PBEsol gives cristobalite-type germanium oxide (P41212) (uniaxial [110] strain of -0.8%) (remark: doubtful) a directionally averaged hole effective mass (harmonic mean) of 2.764 m₀. LDA predicts that Co4Pt5In (P4/mmm) has an E_form of -0.06 eV/atom. PBEsol+D3 gives wurtzite zinc telluride (biaxially strained by +1.5% in the (11-20) plane) a mean atomic volume of 28.6 Å³/atom. Experiment gives unstrained ZnTe (P63mc) a volume of 27.59 Å³/atom (diffraction). PBEsol predicts that Hf4TiMo (Amm2) (under 4 GPa pressure) has a density of electronic states g(E) within roughly 0.2 eV on either side of the Fermi level of 1.263 states/eV per atom. HSE06 gives RbBrCl2 (R-3m) (+2% (0001) biaxial strain, out-of-plane dimension fixed) an average nearest-neighbor distance of 2.655 Å, a shortest Br–neighbor distance in the first coordination shell of 2.383 Å and a longest Br bond length in the first coordination shell of 2.383 Å. r2SCAN gives Mn4As3 (C2/m) (remark: not the ground state; doubtful) an E_form of -0.39 eV/atom. HSE06 gives PtTe (P42/m) a computed min. direct gap of 0.835 eV. CAM-B3LYP gives Rb6O2ClBr (Cmmm) a computed min. direct gap of 4.661 eV. HSEsol predicts that In2B2NAs3 (Amm2) (at 9 GPa) has a density of electronic states g(E) within roughly 0.2 eV on either side of the Fermi level of 0.239 states/eV per atom. r2SCAN gives InAl5PAs5 (Pmm2) a K_0 of 75 GPa. Stillinger-Weber (force field) predicts that Hg4ZnSe4Te (Imm2) has a K_0 of 53 GPa. G0W0+BSE gives BaCaSc4O8 (F-43m) a binding energy E_b of the lowest-energy direct exciton of 0.986 eV, an energy of the lowest optically active exciton of 5.419 eV and an index of refraction n at a wavelength of 589 nm accounting for electron-hole attraction of 1.971. HSE06+D3(BJ) gives GaAs3Sb4Se4Te8 (Pm) (remark: doubtful: the gap is so narrow that the bands may be crossed or inverted) a computed min. direct gap of 0.363 eV. r2SCAN gives Ru2Co3Ni (Pm) (under 4.5 GPa pressure) a lattice parameter a of 6.022 Å, a cell length b of 2.582 Å, a c-axis length of 9.259 Å, a density ρ of 10.44 g/cm^3, an average nearest-neighbor distance of 2.467 Å and a shortest Ni–neighbor distance in the first coordination shell of 2.446 Å. r2SCAN gives MgGa2HfN4 (P2/m) (at the lattice parameters of MgSc2HfN4) a photon energy at which the absorption coefficient reaches 10 μm⁻¹ of 3.209 eV, a 589 nm reflectivity of 25.66 %, a 589 nm refractive index of 3.053, a k at 589 nm of 0.038, a 193 nm refractive index of 2.432 and a k at 193 nm of 1.479. GW (G0W0 from r2SCAN) predicts that HfVBr6 (P-31m) (spins parallel) (remark: doubtful) has a computed bandgap of 1.96 eV. PBEsol predicts that BaPd3Ge (I4mm) has a density of electronic states g(E) within roughly 0.2 eV on either side of the Fermi level of 0.331 states/eV per atom. HSE06 gives Sn4H8N2S2 (C2/c) (remark: doubtful: it includes the strain energy of another functional's geometry) an E_form of 0.25 eV/atom. HSE06 predicts that WAu5 (Cmmm) has a mean atomic volume of 17.1 Å³/atom. PBEsol+U predicts that KMnCl3 (Pm-3m) (-3% biaxial strain in the (111) plane, other dimensions held) has a largest single-site spin moment (m_max) of 4.501 μ_B, an energy relative to the unstrained structure of 12.16 meV per atom and an average in-plane normal stress (+ tensile, − compressive) of -2.770 GPa. When unstrained KMnCl3 (orthorhombic, Pnma) is measured, the ordered moment is 3.78 μB (for Mn, 1.4 K). PBEsol predicts that BiSb6As (R3m) has a mean atomic volume of 29.7 Å³/atom. PBEsol gives BeCu2GeS4 (Ama2) (remark: doubtful: it relaxed to a cell whose proportions differ from the given one's by over 8%) a mean atomic volume of 17.0 Å³/atom. r2SCAN+SOC gives CaLaAl4 (F-43m) an E_form of -0.44 eV/atom. r2SCAN+rVV10 predicts that C22H14N2 (P21/c) (under 1 GPa pressure) has a mean atomic volume of 8.5 Å³/atom. Experiment gives C22H14N2 (P21/c) at ambient pressure a volume of 9.59 Å³/atom (293 K, diffraction). r2SCAN predicts that Chevrel-phase Mo3S4 (uniaxial [1-100] strain of -2.25%) has a c-axis length of 11.06 Å, a density ρ of 5.155 g/cm^3, an average nearest-neighbor distance of 2.416 Å, a shortest S–neighbor distance in the first coordination shell of 2.409 Å, a longest S bond length in the first coordination shell of 2.459 Å and a mean strain normal to the load axis of 0.754 %. Measurements on unstrained Mo3S4 (R-3) find a density of 5.2 g/cm³ (X-ray density from lattice parameters). Measurements on unstrained Mo3S4 (α, R-3) find a = 9.2, c = 10.88 Å. r2SCAN+rVV10 predicts that Ca2LiGa3Al4 (P-4m2) has a mean atomic volume of 19.7 Å³/atom. PET-MAD-S 1.6 (machine-learned potential) predicts that CdIn4Sb4Se (R3m) has a lowest ω_opt(Γ) (< 0 if imaginary) of 24.38 cm-1. HSE06 gives γ-MoC (P-6m2) a density of electronic states g(E) within roughly 0.2 eV on either side of the Fermi level of 0.153 states/eV per atom and a mean magnitude of the group velocity on the Fermi surface of 6.433 10⁵ m/s. r2SCAN gives Mn2Ni3Ge (P63/mmc) a density ρ of 7.928 g/cm^3, an average nearest-neighbor distance of 2.462 Å, a lattice parameter a of 4.827 Å, a c-axis length of 7.445 Å and an average nearest-neighbor distance at the 12-coordinate Ni site of 2.574 Å. r2SCAN predicts that C7H10Se5 (P1) (remark: doubtful) has an average electron effective mass of 3.58 m₀. LAK predicts that SbBi3 (Im-3m) has a mean atomic volume of 36.3 Å³/atom. LDA+SOC gives Fe2NiSn (P4/mmm) a net magnetization of 1.16 μ_B/atom.